trigonal CdNiSnZn (No. 156) was studied in DFT (PBEsol), where its formation energy per atom equals 0.0 eV/atom.
Within DFT (r2SCAN), monoclinic S3Se2Te3W4 (No. 6) (remark: doubtful: it includes the strain energy of another functional's geometry) is found to have a formation energy per atom of -0.5 eV/atom.
beta-MgCl2 (P-3m1) was studied in rev-vdW-DF2, where its formation energy per atom equals -2.1 eV/atom. In the lab, MgCl2 (CdCl2 type, R-3m) shows a formation enthalpy of -640 kJ/mol (298 K).
Within MACE-MPA-0 (machine-learned potential), pyrite-type AlHO2 is found to have a formation energy per atom of -2.3 eV/atom. In the lab, AlHO2 (boehmite, Cmcm) shows a formation enthalpy of -2.566 eV/atom (298.15 K).
CsInI2 (P-3m1) was studied in PET-OMAD-S (machine-learned potential), where its formation energy per atom equals -1.1 eV/atom.
Within DFT (PBE), trigonal MoN2Nb (No. 156) is found to have a formation energy per atom of -0.7 eV/atom.
Within r2SCAN+rVV10, orthorhombic Br3Cl3Ru2 (No. 38) (remark: doubtful: it includes the strain energy of another functional's geometry) is found to have a formation energy per atom of -0.7 eV/atom.
Within DFT (PBEsol), monoclinic GeN4Si2 (No. 11) (remark: doubtful: it includes the strain energy of another functional's geometry) is found to have a formation energy per atom of -0.8 eV/atom.
A sheet of Zr2Se3Te (Cm) (1 layer) was studied in PBE+D3(BJ), where its formation energy per atom equals -1.1 eV/atom.
tetragonal AlGe2InMn2 (No. 99) was studied in MS2 (remark: doubtful: it includes the strain energy of another functional's geometry), where its formation energy per atom equals -0.1 eV/atom.
Within optB86b-vdW, rhombohedral C2GaV (No. 160) (remark: doubtful: it includes the strain energy of another functional's geometry) is found to have a formation energy per atom of 0.4 eV/atom.
Within DFT (LDA), hexagonal Ge3N8Sn3 (No. 174) is found to have a formation energy per atom of -0.2 eV/atom.
trigonal NiPtSi (No. 156) was studied in RPBE (remark: doubtful: it includes the strain energy of another functional's geometry), where its formation energy per atom equals -0.5 eV/atom.
Within DFT (PBEsol), tetragonal B2MoW (No. 119) is found to have a formation energy per atom of -0.5 eV/atom.
Within rev-vdW-DF2, a nanosheet of rhombohedral I6Na2Re (No. 148) (1 layer thick) is found to have a formation energy per atom of -0.7 eV/atom.
A nanosheet of Hf2S3Se was studied in TPSS (remark: doubtful: it includes the strain energy of another functional's geometry), where its formation energy per atom equals -1.6 eV/atom.
monoclinic AlGa2In3P6 (No. 6) was studied in DFT (PBE), where its formation energy per atom equals -0.3 eV/atom.
tetragonal NaO3Ta (No. 127) was studied in DFT (LDA), where its formation energy per atom equals -3.0 eV/atom. In experiments on NaO3Ta (orthorhombic perovskite, Pnma), the formation enthalpy is -1378 kJ/mol (powder, 298 K, oxide melt solution calorimetry with thermochemical cycle).
monoclinic Ge5Mg2O8Sn (No. 6) was studied in DFT (PBE) (remark: doubtful: it includes the strain energy of another functional's geometry), where its formation energy per atom equals -1.4 eV/atom.
Within PET-MAD-S 1.6 (machine-learned potential), Ga3Al3P2As4 (Cm) is found to have a formation energy per atom of -0.6 eV/atom.
Within optB86b-vdW, Al3GaTe3Se (Immm) (remark: doubtful: it includes the strain energy of another functional's geometry) is found to have a formation energy per atom of -0.3 eV/atom.
γ-Mg2O4Si was studied in DFT (PBEsol), where its formation energy per atom equals -2.9 eV/atom. When it is measured, the formation enthalpy is -512 kcal/mol (spinel, 298 K).
Within SevenNet-0 (machine-learned potential), rhombohedral Hf3Mo2N6Zr (No. 146) is found to have a formation energy per atom of -1.1 eV/atom.
Within DFT (PBE), trigonal Ag2F (No. 164) (remark: doubtful: it includes the strain energy of another functional's geometry) is found to have a formation energy per atom of -0.6 eV/atom. Experimentally, Ag2F (P-3m1) has a formation enthalpy of -211 kJ/mol (298.15 K).